First-principles data

## tetragonal Au2Rh2Pb4CN [I4/mmm, no. 139]
PBEsol results
E_f: 0.4 eV/atom

## trigonal Al3SbAs2 [P-3m1, no. 164]
PBEsol results
C33: 127.2 GPa
C44: 45.23 GPa
VRH Poisson's ratio: 0.290
longitudinal sound velocity vl (polycrystalline): 5.145 km s⁻¹
shear sound speed (polycrystalline): 2.798 km s⁻¹
elastic-constant Debye temperature TD: 343.7 K

## Ba3ZnO4 [R-3c]
MACE-MPA-0 (machine-learned potential) results
atomic volume: 19 Å^3/atom

## monoclinic ordered In0.1Ga0.1Al0.8As0.4P0.6 [Pm, no. 6], -0.75% (001) biaxial strain
GW (G0W0@PBEsol) results
theoretical Eg: 1.8 eV

## monoclinic MgSr2Cl6 [C2/m, no. 12]
PBEsol+D3(BJ) results
theoretical minimum direct band gap: 4.189 eV

## rhombohedral LuNa3Cl6 [R-3, no. 148]
HSE06+BSE results
remark: doubtful
Eb (lowest direct exciton): 2.003 eV
spectral position of the lowest-energy bright exciton: 5.030 eV
RI at 589 nm (incl. excitons): 1.794

## Ni2CuIn [P4/mmm]
PBEsol results
remark: without LO-TO splitting
highest-frequency Γ mode without LO–TO splitting: 250 cm^-1

## orthorhombic CrHfTi [Imma, no. 74]
HSE06 results
E_f: 0.5 eV/atom

## trigonal boron monoselenide [P-3m1, no. 164]
HSE06+BSE results
median optical transition energy: 5.898 eV

## hexagonal antimony selenide bromide [P63mc, no. 186]
DD-r²SCANH results
theoretical Eg: 1.5 eV
experiment: SbSeBr (SbSI type, Pnma): band gap = 1.84 eV

## monoclinic GaIn5N5As [Cm, no. 8]
LDA results
near-Fermi-level density of states (DOS, window half-width ≈ 0.4 eV): 0.072 states/eV per atom

## monoclinic C4H4FN3O [P21/c, no. 14], P = 2 GPa
SCAN results
electron effective mass m*: 2.94 mₑ

## tetragonal Ga2Ag2Y [I4/mmm, no. 139], at the lattice parameters of YAg2Si2
r²SCAN results
bulk modulus B: 121 GPa

## triclinic ordered BeSn0.5Ge0.5P0.5As1.5 [P1, no. 1], P = 1.5 GPa
HSE06 results
cell length a: 5.406 Å
length of lattice vector b: 5.408 Å
lattice parameter c: 6.639 Å
calculated density: 4.860 g/cm^3
avg. NN distance rNN: 2.255 Å
shortest bond length from Ge to its first coordination sphere: 2.348 Å

## monoclinic Ta2SnTe5Se [Cm, no. 8]
optB88-vdW results
near-Fermi-level density of states (DOS, window half-width ≈ 0.2 eV): 0.456 states/eV per atom

## tetragonal In4P3Bi [I-42m, no. 121]
r²SCAN results
E_f: -0.2 eV/atom

## trigonal ordered Ba0.5Sr0.5Co2O4 [P-3, no. 147]
BLYP results
largest local magnetic moment (spin contribution): 2.137 Bohr magnetons

## tetragonal Al2Co4TiTa [P4/mmm, no. 123]
PBEsol results
calculated density: 8.701 g/cm^3
avg. NN distance rNN: 2.520 Å
cell length a: 4.123 Å
lattice parameter c: 5.822 Å
mean bond length between the Ti site and its 8 nearest neighbours: 2.517 Å

## MgAg2C2O6 [P-3]
rev-vdW-DF2 results
electron effective mass m*: 0.68 mₑ

## rhombohedral Co7Mo6 [R-3m, no. 166]
EAM (force field) results
atomic volume: 14 Å^3/atom
experiment: volume = 12.90 Å³/atom (diffraction)

## zinc-blende BeS [F-43m], -2% biaxial strain in the (001) plane
LDA (VWN) results
hole effective mass (harmonic mean over directions): 0.451 mₑ

## rhombohedral Mg3Cd4S2Se5 [R3m, no. 160], +2.4% (11-20) biaxial strain
r²SCAN results
atomic volume: 22 Å^3/atom

## orthorhombic BiY4Sb3 [Cmmm, no. 65]
MACE-MPA-0 (machine-learned potential) results
lowest zone-center optical phonon frequency (negative if imaginary): 54.90 cm^-1

## Nb6C [P-31m]
MS-PBEl results
E_f: 0.0 eV/atom